Calculated properties

| crystal | space group | case | measured | method | remark | result |
|---|---|---|---|---|---|---|
| In2Al2N3P | Pm | - | - | DFT (PBEsol) | - | enthalpy of formation -0.36 eV atom⁻¹ |
| c-zirconia | - | - | a = 5.11 Å (cubic), density 5.89 g/cm³ (cubic, single crystal) | DFT (PBE) | - | unit-cell parameter a 5.102 Å; ρ_calc 6.163 g/cm³; average nearest-neighbor distance 2.209 Å |
| SnSi3Ge4 | Pmm2 | - | - | MACE-MPA-0 (machine-learned potential) | - | cell volume per atom 23.3 Å³ per atom |
| TaNbV2O8 | P-1 | FM | - | DFT (PBE) | - | unit-cell parameter a 4.744 Å; lattice constant b 5.596 Å; length of lattice vector c 5.610 Å; ρ_calc 6.214 g/cm³; average nearest-neighbor distance 1.997 Å |
| ZnSnN2 (zinc tin nitride) | R3m | +2.25% biaxial strain parallel to (11-20) | - | PBE+D3(BJ) | - | cell volume per atom 14.4 Å³ per atom |
| WNb | Cmmm | - | - | MACE-MPA-0 (machine-learned potential) | - | enthalpy of formation -0.05 eV atom⁻¹ |
| rhombohedral yttrium oxyfluoride | - | +2.4% biaxial strain parallel to (0001) | unstrained YOF (rhombohedral, R-3m): density 5.23 g/cm³ (powder, X-ray density, X-ray diffraction); unstrained YOF (β, rhombohedral, R-3m): a = 3.826, c = 18.966 Å | DFT (PBEsol) | - | unit-cell parameter a 3.851 Å; length of lattice vector c 18.33 Å; ρ_calc 5.244 g/cm³; average nearest-neighbor distance 2.269 Å; distance from fluorine to the closest atom in its first coordination shell 2.371 Å; longest F bond length in the first coordination shell 2.694 Å |
| Tl2WCl6 | Fm-3m | - | - | DFT (PBEsol) | - | average DOS within approximately ±0.2 eV of the Fermi level 1.031 states/eV per atom; Hill-averaged shear modulus G_H 9.65 GPa; Young's modulus E in the Hill approximation 25.40 GPa; elastic stiffness coefficient c11 31.27 GPa; elastic stiffness coefficient c12 18.89 GPa; elastic stiffness coefficient c44 12.99 GPa |
| Sc2InAlO6 | R3 | -2% biaxial strain in the (0001) plane | - | MACE-MPA-0 (machine-learned potential) | - | energy relative to the unstrained structure 10.78 meV per atom; avg. in-plane stress (+ = tension) -7.728 GPa |
| Ta2I | C2/m | - | - | r2SCAN+SOC | - | average DOS within approximately ±0.2 eV of the Fermi level 0.835 states/eV per atom; ⟨v_F⟩ 3.622 10⁵ m/s |
| Pb2NbSnO6 | P4/mmm | - | - | DFT (PBEsol) | - | cell volume per atom 13.5 Å³ per atom |
| elpasolite cesium sodium yttrium chloride | - | - | volume 30.97 Å³/atom (diffraction) | DFT (PBE) | - | cell volume per atom 32.4 Å³ per atom |
| half-Heusler HfNiSi | - | under uniaxial strain of +2.25% in the [001] direction | - | SCAN | - | energy relative to the unstrained structure 6.267 meV per atom; σ (uniaxial, tension positive) 5.433 GPa |
| Ni3In | Pm-3m | - | - | PET-OMat-S (machine-learned potential) | without LO-TO splitting | top zone-centre optical mode 246 cm⁻¹ |
| CoRuAl | F-43m | - | - | DFT (PBEsol) | - | magnetization M 0.70 Bohr magnetons per atom |
| Ba4Mg2In2Si3Ge | Fmm2 | - | - | DFT (PBEsol) | - | cell volume per atom 29.8 Å³ per atom |
| vacancy-ordered double perovskite Rb2PdCl6 | Fm-3m | - | - | DFT-LDA | doubtful | orientationally averaged effective hole mass (harmonic average) 1.764 mₑ |
| GaAl3O6 | R32 | - | - | DFT (PBEsol) | - | E − E(R3 ordering) 6.807 meV per atom |
| cubic barium titanate | - | -1% biaxial strain parallel to (111) | - | PET-MAD-S 1.6 (machine-learned potential) | - | energy relative to the unstrained structure 3.087 meV per atom; avg. in-plane stress (+ = tension) -3.932 GPa |
| WC3O8 | C2 | - | - | DFT (PBEsol) | - | ρ_calc 5.223 g/cm³; average nearest-neighbor distance 1.433 Å; unit-cell parameter a 5.528 Å; lattice constant b 6.017 Å; length of lattice vector c 6.651 Å; lattice angle β of the conventional cell 90.87 degrees |
| MgCdSSe | R3m | - | - | PET-OMAD-S (machine-learned potential) | - | Hill-averaged shear modulus G_H 36.52 GPa; Young's modulus E in the Hill approximation 93.42 GPa; elastic stiffness coefficient c11 119.2 GPa; elastic stiffness coefficient c12 43.98 GPa; elastic stiffness coefficient c13 47.52 GPa; elastic stiffness coefficient c33 118.3 GPa |
| PtCu2Co2 | R3m | - | - | DFT (PBE) | - | magnetization M 0.70 Bohr magnetons per atom |
| antifluorite magnesium stannide | Fm-3m | - | - | AM05 | doubtful | average DOS within approximately ±0.2 eV of the Fermi level 0.091 states/eV per atom |
| α-quartz silica | - | -0.75% biaxial strain parallel to (0001) | unstrained SiO2 (P3121): volume 12.58 Å³/atom (diffraction) | non-SCC DFTB (tight binding) | - | cell volume per atom 12.1 Å³ per atom |
| Sc2MgTl | Fm-3m | - | - | DFT (PBE) | without LO-TO splitting | top zone-centre optical mode 240 cm⁻¹ |
| Ta2NbSi6 | C222 | biaxially strained by +1.6% in the (100) plane, cell otherwise fixed | - | PET-OMat-S (machine-learned potential) | - | energy relative to the unstrained structure 10.42 meV per atom; avg. in-plane stress (+ = tension) 6.803 GPa |
| bcc gold | - | - | - | revPBE+SOC | - | ⟨v_F⟩ 13.64 10⁵ m/s |
| Ta2NbN3 | Imm2 | under uniaxial strain of +1.2% in the [001] direction | - | DFT (PBEsol) | - | unit-cell parameter a 2.918 Å; lattice constant b 17.18 Å; length of lattice vector c 5.135 Å; ρ_calc 12.82 g/cm³; average nearest-neighbor distance 2.215 Å; distance from niobium to the closest atom in its first coordination shell 2.220 Å |
| K2AuAs | Cmcm | -1% biaxial strain in the (001) plane | - | PET-MAD-S 1.6 (machine-learned potential) | - | energy relative to the unstrained structure 0.746 meV per atom; avg. in-plane stress (+ = tension) -0.432 GPa |
| NaNbO3 (sodium niobate) | R3m | - | NaNbO3 (Pbcm): optical gap 3.5 eV (at an unstated temperature, by electron energy-loss spectroscopy, on a polycrystal) | DFT (PBE) | - | calculated electronic band gap 2.45 eV |
| BaCO3 (barium carbonate) | R32 | - | - | DFT-LDA | - | ΔE (vs. Pnma phase) 84.38 meV per atom |
| Ga4Se3S | R3m | -0.8% biaxial strain parallel to (0001) | - | PBE+D3(BJ) | - | cell volume per atom 23.4 Å³ per atom |